Simulation summary

Formula & Symmetry & System & Method & Remark & Result & measured \\
\hline
NbTaSrLi2O7 & I4mm, tetragonal & 1:1 superlattice & MS2 & doubtful: it includes the strain energy of another functional's geometry & formation energy from the elements -2.77 eV atom⁻¹ & - \\
Ni7Si4 & P-6m2, hexagonal & - & r²SCAN+rVV10 & - & density of states N(E) averaged over approximately EF ± 0.4 eV 0.482 states/eV per atom & - \\
ordered Hg0.5Mg0.5Se & P63mc, hexagonal & - & MS2 & - & cell volume per atom 27.7 Å³ per atom & - \\
VNbTa2C2 & P3m1, trigonal & 1:1 superlattice & SevenNet-0 (machine-learned potential) & - & bulk modulus K 198 GPa & - \\
PdPtSi2 & P21/m, monoclinic & - & r²SCAN+rVV10 & - & density of states N(E) averaged over approximately EF ± 0.4 eV 0.242 states/eV per atom & - \\
ordered In0.5Ga0.25Al0.25As0.5P0.5 & Pmm2, orthorhombic & 3:3 superlattice & PET-MAD-S 1.6 (machine-learned potential) & - & cell volume per atom 24.2 Å³ per atom & - \\
ordered CdTe0.5Se0.5 & P63mc, hexagonal & - & r²SCAN & - & cell volume per atom 32.0 Å³ per atom & - \\
ordered W0.5Mo0.5SeS & P3m1, trigonal & 2:2 superlattice & AM05 & - & calculated E_gap 0.62 eV & W0.5Mo0.5SeS (alloy, P63/mmc): optical gap = 1.74 eV (nanostructure, UV-Vis absorbance) \\
MnInO3 & P63/mmc, hexagonal & - & RPBE & not the ground state & density of states N(E) averaged over approximately EF ± 0.4 eV 0.161 states/eV per atom; degree of spin polarisation around EF 23.76 %; highest spin magnetic moment among all atomic sites 3.540 μB & MnInO3 (hexagonal manganite, P63cm): ordered moment = 3.25 μB (for Mn, 1.5 K, neutron powder diffraction) \\
L10 PtPd & - & 1:1 superlattice & LDA & - & cell volume per atom 14.4 Å³ per atom & - \\
NiCoSi2 & Pmm2, orthorhombic & - & GGA-PBE & - & net spin moment 0.09 μB per atom & - \\
zinc-blende InSb & F-43m & - & PET-OMat-S (machine-learned potential) & - & G_VRH 16.38 GPa; isotropic Young's modulus in the Voigt–Reuss–Hill (VRH) scheme 42.90 GPa; C11 50.09 GPa; C12 31.17 GPa; C44 23.66 GPa; Poisson's ratio (Voigt–Reuss–Hill average) 0.309 & shear modulus = 22.1 GPa (isotropic average of measured elastic constants), Young's modulus = 61.9 GPa (zincblende, isotropic polycrystal average), C11 = 67.2 GPa (ZnS type, single crystal, adiabatic), C12 = 36.7 GPa (ZnS type, single crystal, adiabatic), C44 = 31.11 GPa (298 K), Poisson's ratio = 0.298 (isotropic average of measured elastic constants) \\
BaAl4 & I4/mmm & - & AM05 & - & density of states N(E) averaged over approximately EF ± 0.4 eV 0.290 states/eV per atom & - \\
MgCaAsBr & Pmm2, orthorhombic & - & HSE06@PBE & - & calculated E_gap 1.74 eV & - \\
MoNbSe2S2 & P3m1, trigonal & 2:2 superlattice & GGA-PBEsol & - & calculated E_gap 0.00 eV & - \\
AgCd & P-3m1, trigonal & 2:2 superlattice & GGA-PBE & doubtful & density of states N(E) averaged over approximately EF ± 0.4 eV 0.320 states/eV per atom & - \\